Computed values

HSE06 hybrid DFT run on LaAuGa₆ (space group P4/mmm), (100)-plane biaxial strain: +2% (remark: without LO-TO splitting) finished: highest phonon wavenumber at q = 0 (without LO–TO splitting) = 247 1/cm
GGA-PBEsol run on KAuSe₂ (space group P4/mbm), (100)-plane biaxial strain: -1% (remark: without LO-TO splitting) finished: highest phonon wavenumber at q = 0 (without LO–TO splitting) = 229 1/cm; vs measured: unstrained KAuSe2 (P4/mbm): highest zone-centre phonon = 231 cm⁻¹ (far-infrared absorption)
PET-OMAD-S (machine-learned potential) run on AsB₃O₆ (space group C2) (remark: without LO-TO splitting) finished: highest phonon wavenumber at q = 0 (without LO–TO splitting) = 1464 1/cm
r2SCAN+rVV10 run on HfWS₂Se₂ (space group C2/m) (remark: without LO-TO splitting) finished: highest phonon wavenumber at q = 0 (without LO–TO splitting) = 334 1/cm
GGA-PBEsol run on SrCa₂LaNi (space group P4/mmm), -2.25% biaxial strain parallel to (100), zero out-of-plane strain (remark: without LO-TO splitting) finished: highest phonon wavenumber at q = 0 (without LO–TO splitting) = 218 1/cm
r2SCAN+D3(BJ) run on tetragonal scheelite BiVO₄, ε_[001] = +1%, uniaxial (remark: without LO-TO splitting) finished: highest phonon wavenumber at q = 0 (without LO–TO splitting) = 829 1/cm; vs measured: unstrained BiVO4 (monoclinic fergusonite-type (scheelite-derived), C2/c): highest zone-centre phonon = 830 cm⁻¹ (single crystal, 300 K, Raman spectroscopy)
SevenNet-l3i5+D3(BJ) (machine-learned potential) run on B₂PSb (space group R3m) (remark: without LO-TO splitting) finished: highest phonon wavenumber at q = 0 (without LO–TO splitting) = 732 1/cm
HSE06 hybrid DFT run on ordered CdBeS₀.₅Se₁.₅ (space group Amm2) (remark: without LO-TO splitting) finished: highest phonon wavenumber at q = 0 (without LO–TO splitting) = 509 1/cm
PET-OMat-S (machine-learned potential) run on ordered AgZnInTe₀.₅Se₂.₅ (space group P1) (remark: without LO-TO splitting) finished: highest phonon wavenumber at q = 0 (without LO–TO splitting) = 213 1/cm
r2SCAN meta-GGA run on VRhSb (space group F-43m), at 2.5 GPa (remark: without LO-TO splitting) finished: highest phonon wavenumber at q = 0 (without LO–TO splitting) = 222 1/cm
r2SCAN meta-GGA run on Hf₂SiO (space group P6₃/mmc) (remark: without LO-TO splitting) finished: highest phonon wavenumber at q = 0 (without LO–TO splitting) = 458 1/cm
GGA-PBEsol run on SrTa₂O₆ (space group C2/m) (remark: without LO-TO splitting) finished: highest phonon wavenumber at q = 0 (without LO–TO splitting) = 843 1/cm
r2SCAN+D3(BJ) run on γ-H₄NBr, ε_[100] = +0.75%, uniaxial (remark: without LO-TO splitting) finished: highest phonon wavenumber at q = 0 (without LO–TO splitting) = 3268 1/cm; vs measured: unstrained H4NBr (phase II, disordered cubic (CsCl type), P-43m): highest zone-centre phonon = 3135 cm⁻¹ (single crystal, 300 K, F2 N-H stretch (nu3), highest Raman-active fundamental, Raman scattering)
HSE06 hybrid DFT run on half-Heusler TaRhSn (remark: without LO-TO splitting) finished: highest phonon wavenumber at q = 0 (without LO–TO splitting) = 228 1/cm
GGA-PBEsol run on rhombohedral alite (Ca₃SiO₅) (remark: without LO-TO splitting) finished: highest phonon wavenumber at q = 0 (without LO–TO splitting) = 945 1/cm
HSE06 hybrid DFT run on ZnSiN2 (space group I-42d), +3% biaxial strain in the (110) plane (remark: without LO-TO splitting) finished: highest phonon wavenumber at q = 0 (without LO–TO splitting) = 865 1/cm
GGA-PBEsol run on ordered Na₀.₅Li₀.₅AuPbTe₂ (space group P2), ε_[100] = -2%, uniaxial (remark: without LO-TO splitting) finished: highest phonon wavenumber at q = 0 (without LO–TO splitting) = 267 1/cm
GGA-PBEsol run on Lu₃ScB₈ (space group P6/mmm) (remark: without LO-TO splitting) finished: highest phonon wavenumber at q = 0 (without LO–TO splitting) = 737 1/cm
rVV10 run on F (space group P2₁/c) (remark: without LO-TO splitting) finished: highest phonon wavenumber at q = 0 (without LO–TO splitting) = 902 1/cm
r2SCAN meta-GGA run on CaPtWO₆ (space group P312) (remark: without LO-TO splitting) finished: highest phonon wavenumber at q = 0 (without LO–TO splitting) = 767 1/cm
r2SCAN meta-GGA run on Fr₆H₂BrCl₃ (space group Cm), (100)-plane biaxial strain: +3% (remark: without LO-TO splitting) finished: highest phonon wavenumber at q = 0 (without LO–TO splitting) = 517 1/cm
r2SCAN+rVV10 run on ordered HfPtSe₃.₅Te₀.₅ (space group P3m1), pressure: 2 GPa (remark: without LO-TO splitting) finished: highest phonon wavenumber at q = 0 (without LO–TO splitting) = 232 1/cm
r2SCAN meta-GGA run on MgPb₂SSe₂ (space group P3̄m1) (remark: without LO-TO splitting) finished: highest phonon wavenumber at q = 0 (without LO–TO splitting) = 260 1/cm
r2SCAN meta-GGA run on V3Ag2 (space group I4/mmm) (remark: without LO-TO splitting) finished: highest phonon wavenumber at q = 0 (without LO–TO splitting) = 304 1/cm